Crystal & Symmetry & System & Method & Remark & Result & lab value \\
\hline
GdScO3 & Cmcm & - & r²SCAN & the magnetic order is undecided & max. atomic moment 6.85 μ_B; μ$_{0M}$ 0.00 T; energy change from FM to the most stable non-FM ordering -0.3 meV per magnetic atom & - \\
γ-lithium orthophosphate & - & - & r²SCAN & - & computed bandgap energy 6.7 eV & optical gap 8.16 eV (single crystal, 293 K, optical absorption edge at K = 100 cm-1) \\
Ni$_2$Fe$_{10}$O$_{21}$Se$_2$ & P321, No. 150 & - & r²SCAN+U+rVV10 & - & computed bandgap energy 2.4 eV & - \\
NiTl$_2$GeO$_5$ & P2/m, No. 10 & - & r²SCAN+U & the magnetic order is undecided & max. atomic moment 0.81 μ_B; μ$_{0M}$ 0.00 T; abs((N_↑ − N_↓)/(N_↑ + N_↓)) at E$_F$ 0.00 %; energy change from FM to the most stable non-FM ordering -4 meV per magnetic atom & - \\
CoFe$_3$Nb$_4$Sb$_4$ & P$\bar{4}$3m, No. 215 & - & r²SCAN & - & ΔH$_f$ -0.2 eV atom⁻¹ & - \\
AlGaAg$_2$O$_4$ & C2/m, No. 12 & - & r²SCAN & - & magnetic moment 0.0 μ_B/atom & - \\
Be$_4$MoTi & P6$_3$/mmc, No. 194 & - & r²SCAN & - & ΔH$_f$ -0.3 eV atom⁻¹ & - \\
AlBe$_4$O$_4$N & R$\bar{3}$m, No. 166 & - & r²SCANh & - & computed bandgap energy 6.9 eV & - \\
NbAgSrO$_4$ & Cmc2$_1$, No. 36 & - & r²SCAN & - & V/N 14 A^3/atom & - \\
Sc2SbSe & Pmmn & (001) surface & r²SCAN & - & WF 3.6 eV & - \\
niobium dioxide fluoride & P4$_2$/m, No. 84 & - & r²SCAN & - & ρ 3.50 g/cm3; formation energy with respect to competing phases 145 meV/atom; atomisation energy per atom 6.20 eV atom⁻¹ & NbO2F (cubic, Pm-3m): density 4 g/cm³ (298 K) \\
CaMnO3 & Cmcm & (011) surface & r²SCAN & - & surface energy γ 1.4 J m⁻² & - \\